tetragonal NaAgPo in No. 129 by DFT (r2SCAN) (remark: without LO-TO splitting) → ω_max(Γ) 133 cm^-1
γ-indium monoselenide, at 1.5 gigapascals by PET-OMat-S+D3(BJ) (machine-learned potential) (remark: without LO-TO splitting) → ω_max(Γ) 228 cm^-1 [observed: InSe (gamma (layered), R3m) at ambient pressure: highest zone-centre phonon 227 cm⁻¹ (Raman)]
cubic calcium metagermanate perovskite by PET-MAD-S 1.6 (machine-learned potential) (remark: without LO-TO splitting) → ω_max(Γ) 704 cm^-1
monoclinic GeClBr in No. 12 by vdW-DF2 (remark: without LO-TO splitting) → ω_max(Γ) 225 cm^-1
trigonal LiPd₂Au₉ in No. 164 by MACE-MPA-0 (machine-learned potential) (remark: without LO-TO splitting) → ω_max(Γ) 260 cm^-1
monoclinic PtPdIn in No. 12, +5.4% [010]/[001] shear strain by PET-OMAD-S (machine-learned potential) (remark: without LO-TO splitting) → ω_max(Γ) 193 cm^-1
rhombohedral HfWTi₂C₄ in No. 160, lattice fixed to that of TaWTi₂C₄ by DFT (r2SCAN) (remark: without LO-TO splitting) → ω_max(Γ) 754 cm^-1
rhombohedral MgCdHg₃S₅ in No. 160, -3% isotropic strain within the (101̄0) plane by PET-MAD-S 1.6 (machine-learned potential) (remark: without LO-TO splitting) → ω_max(Γ) 369 cm^-1
monoclinic Au₂CaSnS₃Te in No. 8 by PET-MAD-S 1.6 (machine-learned potential) (remark: without LO-TO splitting) → ω_max(Γ) 365 cm^-1
CdI2-type silicon disulfide, +1.5% isotropic strain within the (0001) plane by HSE06+D3 (remark: without LO-TO splitting) → ω_max(Γ) 578 cm^-1 [observed: unstrained SiS2 (bulk chain structure of edge-sharing tetrahedra, Ibam): highest zone-centre phonon 630 cm⁻¹ (Raman)]
monoclinic Ga₂AlB₂P₅ in No. 8 by DFT-PBEsol (remark: without LO-TO splitting) → ω_max(Γ) 685 cm^-1
Ba3In4O9 in R-3 by DFT (r2SCAN) (remark: without LO-TO splitting) → ω_max(Γ) 684 cm^-1
orthorhombic Ba₃MgO₄ in No. 47 by MACE-MPA-0 (machine-learned potential) (remark: without LO-TO splitting) → ω_max(Γ) 436 cm^-1
rhombohedral InB₄NAs₄ in No. 160 by DFT-PBEsol (remark: without LO-TO splitting) → ω_max(Γ) 951 cm^-1
orthorhombic Cs₃Au₂I in No. 71 by vdW-DF3-opt1 (remark: without LO-TO splitting) → ω_max(Γ) 94 cm^-1
tetragonal Mo₂Ru in No. 139, lattice fixed to that of Ta₂Ru by PET-MAD-S 1.6 (machine-learned potential) (remark: without LO-TO splitting) → ω_max(Γ) 241 cm^-1